When ordered AlAs0.5P0.5 (P-4m2, #115) is calculated with DFT-PBEsol, the highest Gamma-point phonon wavenumber of the calculated cell is 412.8 cm⁻¹ and the excess enthalpy over a mechanical mixture of F-43m AlP and F-43m AlAs is 6.867 meV atom⁻¹.
We ran SevenNet-0 (machine-learned potential) on ordered LiI0.875Cl0.125 (Fm-3m, #225) and found that its highest Gamma-point phonon wavenumber of the calculated cell is 264.1 cm⁻¹.
When ordered Al0.75In0.25P (P-43m, #215) is calculated with DFT-PBEsol, the highest Gamma-point phonon wavenumber of the calculated cell is 423.2 cm⁻¹ and the excess enthalpy over a mechanical mixture of F-43m InP and F-43m AlP is 8.662 meV atom⁻¹.
When Hg4Te3S (P-43m) is calculated with PET-OMAD-S (machine-learned potential), the highest Gamma-point phonon wavenumber of the calculated cell is 218.8 cm⁻¹ and the excess enthalpy over a mechanical mixture of F-43m HgTe and F-43m HgS is 16.46 meV atom⁻¹.
We ran DFT-PBEsol on strontium magnesium oxide (SrMgO2) (P4/mmm, #123) and found that its highest Gamma-point phonon wavenumber of the calculated cell is 481.6 cm⁻¹.
We ran DFT-PBEsol on ordered BeTe0.5Se0.5 (P-4m2, #115) and found that its highest Gamma-point phonon wavenumber of the calculated cell is 591.1 cm⁻¹ and its excess enthalpy over a mechanical mixture of F-43m BeTe and F-43m BeSe is 36.45 meV atom⁻¹.
We ran EAM (force field) on the Mg-Al compound Mg5Al3 (Amm2, #38) and found that its highest Gamma-point phonon wavenumber of the calculated cell is 313.3 cm⁻¹ and its enthalpy of mixing ΔH_mix with respect to pure P63/mmc magnesium and P63/mmc aluminum is 156.9 meV atom⁻¹.
We ran DFT-PBEsol on the Nb-Au compound Nb7Au (Im-3m, #229) and found that its highest Gamma-point phonon wavenumber of the calculated cell is 239.1 cm⁻¹, its enthalpy of mixing ΔH_mix with respect to pure Im-3m niobium and Im-3m gold is -63.94 meV atom⁻¹, its Hill-averaged Poisson ratio is 0.333, its aggregate compressional wave velocity V_P is 5.358 km s⁻¹, its S-wave velocity of the polycrystalline material is 2.683 km s⁻¹ and its θ_D from elastic constants is 346.7 K.
We ran DFT-PBEsol on calcium magnesium oxide (P4/mmm, #123) and found that its highest Gamma-point phonon wavenumber of the calculated cell is 498.5 cm⁻¹ and its excess enthalpy over a mechanical mixture of Fm-3m CaO and Fm-3m MgO is 146.9 meV atom⁻¹.
We ran DFT-PBEsol on barium cadmium fluoride (BaCdF4) (P4/mmm, #123) and found that its highest Gamma-point phonon wavenumber of the calculated cell is 371.1 cm⁻¹.
When Pb3SiO8 (Immm, #71) is calculated with DFT-PBEsol, the highest Gamma-point phonon wavenumber of the calculated cell is 692.6 cm⁻¹.
We ran DFT-PBEsol on α-chromium metal (remark: doubtful) and found that its highest Gamma-point phonon wavenumber of the calculated cell is 305.0 cm⁻¹, its Hill-averaged Poisson ratio is 0.289, its aggregate compressional wave velocity V_P is 7.782 km s⁻¹, its S-wave velocity of the polycrystalline material is 4.236 km s⁻¹ and its θ_D from elastic constants is 629.8 K. Measurements on it find a Poisson's ratio of 0.21 (293 K), a longitudinal speed of sound of 6850 m/s (A2 (bcc), 323 K), a transverse speed of sound of 4005 m/s, or 4.005 km/s (293 K) and a Debye temperature of 630 K (compiled low-temperature limit).